Simulation summary

compound, symmetry, case, functional, remark, result, observed
rhombohedral LiDySe₂, "R-3m, #166", -, r2SCAN meta-GGA, -, density of states within about 0.2 eV of the Fermi energy 0.849 states/eV per atom; mean Fermi speed 0.691 10⁵ m/s; spin polarisation in the vicinity of the Fermi level -93.53 %; largest on-site spin moment 4.763 μ_B, -
rhombohedral GaAlSe₃, "R3c, #161", -, HSE12s, -, theoretical width of the largest electronic gap close to EF 1.053 eV; theoretical highest occupied to lowest unoccupied eigenvalue gap 1.053 eV, -
trigonal MnSeTe, "P3m1, #156", "two-dimensional crystal, 1 layer", r2SCAN+rVV10, -, cleavage energy Ecl 0.4 J/m², -
TaCo4Al3, I4/mmm, "(100) surface, 4.1 Å film", r2SCAN meta-GGA, -, ⟨dNN⟩ 2.443 Å; slab thickness between the outermost nuclei 2.136 Å; smallest interatomic separation 2.418 Å, -
tetragonal Ga₂BAs₃, "I-4m2, #119", "(100) surface plane, 3.8 Å film", DFT (PBEsol), -, ionization potential 4.8 eV, -
tetragonal AlBN₂, "P-4m2, #115", "neutral nitrogen-site vacancy (next to 4 Al), 32-atom cell, from the pure elements", LAK, doubtful: it includes the strain energy of another functional's geometry, formation enthalpy 5.5 eV, -
orthorhombic Ga₇P₃As₄, "Imm2, #44", "neutral arsenic-site vacancy (site 4 of 4), 28-atom cell, from the pure elements", HSE06 hybrid DFT, doubtful: it includes the strain energy of another functional's geometry, formation enthalpy 3.5 eV, -
monoclinic Sc₃MoN₄, "P2/c, #13", -, HSE12, -, theoretical Eg 0.0 eV, -
tetragonal FeCoPt, "I4mm, #107", -, PBEsol+SOC, -, magnetization M 1.5 μB/atom, -
tetragonal MnPt₇, "I4/mmm, #139", "cobalt-on-manganese substitution, 1 in 4", HSE06 hybrid DFT, -, density of states within about 0.4 eV of the Fermi energy 0.652 states/eV per atom; spin polarisation in the vicinity of the Fermi level -20.88 %; cell spin magnetic moment 7.485 μ_B; largest on-site spin moment 4.514 μ_B, -
haradaite (SrVSi₂O₇), -, "nitrogen-on-oxygen substitution (site 4 of 4), 1 in 28", HSE06 hybrid DFT, doubtful, theoretical width of the largest electronic gap close to EF 3.178 eV, -
orthorhombic CdVO₃, "Pnma, #62", -, BEEF-vdW, -, magnetization M 0.2 μB/atom, "net moment 0.2 μB/atom (roughly, at 2 K, by SQUID magnetometry, on a polycrystal)"